Computed values

C10H6O6 (C2/c), at 6 GPa / r²SCAN+D4 / volume 8.0 Å³ per atom [experiment: C10H6O6 (C2/c) at ambient pressure: volume 10.47 Å³/atom (296 K, diffraction)]
trigonal Ti3Cr3C4 (P3m1, no. 156) / mBEEF (remark: doubtful: it includes the strain energy of another functional's geometry) / energy of formation -0.16 eV per atom